Calculated properties

GGA-PBEsol predicts that LuInCr2O8 in P-3m1 (remark: doubtful: the pseudopotential, basis or grid may have caused an error) has a bulk elastic modulus of 39 GPa.
PET-MAD-S 1.6 (machine-learned potential) predicts that Ti5TeS3 in Cm has a bulk elastic modulus of 90 GPa.
PET-OMat-S (machine-learned potential) predicts that GaAl2Bi3 in P3m1 (at the lattice parameters of GaAl2Sb3) has a bulk elastic modulus of 60 GPa.
r²SCAN gives HfW2N3 in P2_1/m a bulk elastic modulus of 319 GPa.
GGA-PBEsol gives MgCd4STe4 in I-4m2 a bulk elastic modulus of 43 GPa.
r²SCAN gives HfGeO4 in Cmmm a bulk elastic modulus of 242 GPa. In experiments on HfGeO4 (I41/a), the bulk modulus is 242 GPa.
GGA-PBEsol gives HfPdAuAl in F-43m a bulk elastic modulus of 166 GPa.
EAM (force field) gives Ni10CuPd in P-6m2 a bulk elastic modulus of 150 GPa.
GGA-PBEsol gives Pd6Cu2B in Fm-3m (at the lattice parameters of Pd6Ag2B) a bulk elastic modulus of 132 GPa.
optB88-vdW gives Sn3Se2Te in P-3m1 a bulk elastic modulus of 46 GPa.
MACE-MPA-0 (machine-learned potential) gives Zr6C in P-31m a bulk elastic modulus of 96 GPa.
PET-OMat-S (machine-learned potential) gives Al4NP2Sb in P3m1 a bulk elastic modulus of 78 GPa.
SevenNet-0 (machine-learned potential) gives Cd2B2SiO7 in P-42_1m a bulk elastic modulus of 152 GPa.
MACE-MPA-0 (machine-learned potential) predicts that Ga4AlAs5 in I-4 has a bulk elastic modulus of 68 GPa.
GGA-PBEsol predicts that CaCo3SiGe3O12 in R-3 has a bulk elastic modulus of 224 GPa.
rVV10 gives C6H6N2O4Se in Cc a bulk elastic modulus of 18 GPa.
SevenNet-l3i5 (machine-learned potential) predicts that PbNb2S6 in P-31m has a bulk elastic modulus of 31 GPa.
PET-MAD-S 1.6 (machine-learned potential) gives BiNbO4 in I41/amd a bulk elastic modulus of 114 GPa.
SevenNet-l3i5 (machine-learned potential) predicts that L12 Ni3Ge in Pm-3m has a bulk elastic modulus of 188 GPa.
PET-OMat-S (machine-learned potential) gives LiAgAlGaS4 in I-4 a bulk elastic modulus of 52 GPa.
SevenNet-l3i5 (machine-learned potential) predicts that LiOH in R3m has a bulk elastic modulus of 46 GPa. Experimentally, LiOH (P4/nmm) has a bulk modulus of 11.4 GPa (neutron powder diffraction).
r²SCAN gives Li2Ta2SeS3 in P3m1 a bulk elastic modulus of 87 GPa.
r²SCAN gives TiPtNi2Ge2 in P4mm a bulk elastic modulus of 177 GPa.
GGA-PBEsol gives IrPt2PdSi4 in Pm a bulk elastic modulus of 203 GPa.
GGA-PBEsol gives NbCoNiAl in F-43m a bulk elastic modulus of 204 GPa.
GGA-PBEsol predicts that La2PdZnO6 in R-3 has a bulk elastic modulus of 168 GPa.
MACE-MPA-0 (machine-learned potential) gives Mn4Ni5 in I4/mmm (remark: not the ground state) a bulk elastic modulus of 105 GPa.
PET-OMat-S (machine-learned potential) predicts that Ca2PdIr3Ge2P2 in C2 has a bulk elastic modulus of 109 GPa.
GGA-PBEsol predicts that VMoCo8 in P4/m has a bulk elastic modulus of 233 GPa.
HSE06 predicts that Bi3Sb2Se in Immm has a bulk elastic modulus of 59 GPa.
GGA-PBEsol gives Hf3Sn in Pm-3n a bulk elastic modulus of 120 GPa.
r²SCAN gives V3WC4 in P4/mmm a bulk elastic modulus of 334 GPa.